Computed values

SevenNet-l3i5+D3(BJ) (machine-learned potential) run on LiAlTiSe4 [I-4] (remark: without LO-TO splitting) finished: highest optical phonon frequency at Γ = 359 cm^-1
PET-MAD-S 1.6 (machine-learned potential) run on LaAg2Cd2 [I4/mmm] (remark: without LO-TO splitting) finished: highest optical phonon frequency at Γ = 170 cm^-1
MACE-MPA-0+D3(BJ) (machine-learned potential) run on Mg2NaAlSe4 [I-42m] (remark: doubtful: it relaxed to a cell whose proportions differ from the given one's by over 8%; without LO-TO splitting) finished: highest optical phonon frequency at Γ = 368 cm^-1
PBEsol run on SrCu4Sn [F-43m] (remark: without LO-TO splitting) finished: highest optical phonon frequency at Γ = 224 cm^-1
MACE-MPA-0+D3(BJ) (machine-learned potential) run on Ba2LaBiO6 [R-3] (remark: without LO-TO splitting) finished: highest optical phonon frequency at Γ = 644 cm^-1
rev-vdW-DF2 run on montroydite (HgO) (remark: without LO-TO splitting) finished: highest optical phonon frequency at Γ = 550 cm^-1
r2SCAN run on BaCd2P2 [P-3m1], -1.5% biaxial strain in the (11-20) plane (remark: without LO-TO splitting) finished: highest optical phonon frequency at Γ = 267 cm^-1; vs measured: unstrained BaCd2P2 (P-3m1): highest zone-centre phonon = 262 cm⁻¹ (powder, Raman)
PET-OMat-S (machine-learned potential) run on Hf2MnPt9 [I4/mmm] (remark: not the ground state; without LO-TO splitting) finished: highest optical phonon frequency at Γ = 266 cm^-1